Simulation summary

Task: estimate the r²SCAN result for CsK₄H₅ (space group C2/m) (-1% isotropic strain within the (001) plane).
Answer: calculated VBM–CBM gap 3.27 eV

Task: estimate the SCAN+rVV10 result for Zr₃Ga (space group Pm-3m) (same cell size and shape as Zr₃Sn).
Answer: calculated VBM–CBM gap 0.00 eV

Task: estimate the PBEsol result for Ti₂Rh (space group I4/mmm) (-1.2% isotropic strain within the (001) plane).
Answer: calculated VBM–CBM gap 0.00 eV
In experiments on unstrained Ti2Rh (phase not stated), the band gap is 0 eV (a metal, no gap).

Q: What does GLLB-SC give for tungsten tetrachloride oxide (WOCl₄) (space group I4) (-1% isotropic strain within the (001) plane)?
A: The calculated VBM–CBM gap is 3.22 eV.

Task: estimate the HSE06 result for MgPtPd₂ (space group P4/mmm) (+2% biaxial strain parallel to (001), zero out-of-plane strain).
Answer: calculated VBM–CBM gap 0.00 eV

Task: estimate the HSE06 result for K₂AgRhH₆ (space group P-3m1) (same cell size and shape as Rb₂AgRhH₆).
Answer: calculated VBM–CBM gap 3.28 eV

Q: What does LDA give for Ag₅H₄F (space group R-3m)?
A: The calculated VBM–CBM gap is 0.00 eV.

Task: estimate the CAM-B3LYP result for zinc blende carborundum (+1% biaxial strain parallel to (111), zero out-of-plane strain).
Answer: calculated VBM–CBM gap 5.42 eV
Experiment gives unstrained SiC (cubic, F-43m) a band gap of 2.39 eV (300 K).

Q: What does TASK give for rock-salt VC (space group Fm-3m) (+2.25% shear strain between [110] and [001])?
A: The calculated VBM–CBM gap is 0.00 eV.
In experiments on unstrained VC (NaCl type, Fm-3m), the band gap is 0 eV (a metal, no gap).

Q: What does M11 give for AlBN2 (space group R3m) (+0.8% uniaxial strain along [0001])?
A: The calculated VBM–CBM gap is 9.64 eV.

Q: What does HISS+SOC give for Mg₃Sc₆HfTi₂ (space group Cmmm)?
A: The calculated VBM–CBM gap is 0.00 eV.

Task: estimate the HSE06 result for Hg₇S₂Se₃Te₂ (space group R3m) (same cell size and shape as Cd₇S₂Se₃Te₂).
Answer: calculated VBM–CBM gap 0.00 eV

Task: estimate the PBEsol result for NaLi₂BiI₆ (space group R3) (+3% isotropic strain within the (0001) plane).
Answer: calculated VBM–CBM gap 2.48 eV

Task: estimate the HSE06 result for Pt₂Cl₅F₃ (space group Cm).
Answer: calculated VBM–CBM gap 2.01 eV

Task: estimate the PBEsol result for Zn₂N (space group Pnnm).
Answer: calculated VBM–CBM gap 0.00 eV

Q: What does vdW-DF-cx give for Ga₄NP₂As (space group Cm) (+1.2% isotropic strain within the (001) plane)?
A: The calculated VBM–CBM gap is 0.00 eV.

Task: estimate the revTPSS result for Sr₃Sc₂O₆ (space group I4/mmm).
Answer: calculated VBM–CBM gap 2.57 eV

Q: What does HISS give for TaNb3Mo4 (space group Pmmm) (+1.6% uniaxial strain along [010], other dimensions held)?
A: The calculated VBM–CBM gap is 0.00 eV.

Q: What does r²SCAN give for AcCuOTe (space group P4/nmm) (+2% isotropic strain within the (001) plane)?
A: The calculated VBM–CBM gap is 1.36 eV.

Q: What does HSE06 give for Zn₅SSe₄ (space group R3m) (-1.2% isotropic strain within the (11-20) plane)?
A: The calculated VBM–CBM gap is 2.56 eV.
Experiment gives ZnS0.2Se0.8 (P63mc) a band gap of 2.84 eV (nanostructure, UV-vis absorption edge).

Q: What does rMGGAC give for plumbous chloride (PbCl₂) (space group P2₁/m) (+1.5% biaxial strain parallel to (100), zero out-of-plane strain)?
A: The calculated VBM–CBM gap is 4.08 eV.
In the lab, unstrained PbCl2 (orthorhombic, Pnma) shows a band gap of 4.88 eV (298 K).

Task: estimate the HSE12s result for Sn₃S₂Se (space group P4/mmm) (same cell size and shape as Pb₃S₂Se).
Answer: calculated VBM–CBM gap 0.00 eV

Task: estimate the HSE06 result for SrLaPSe (space group R3m) (+0.8% biaxial strain in the (0001) plane).
Answer: calculated VBM–CBM gap 1.65 eV

Task: estimate the HSE06 result for ZrNi₂Hg₃ (space group P6/mmm).
Answer: calculated VBM–CBM gap 0.00 eV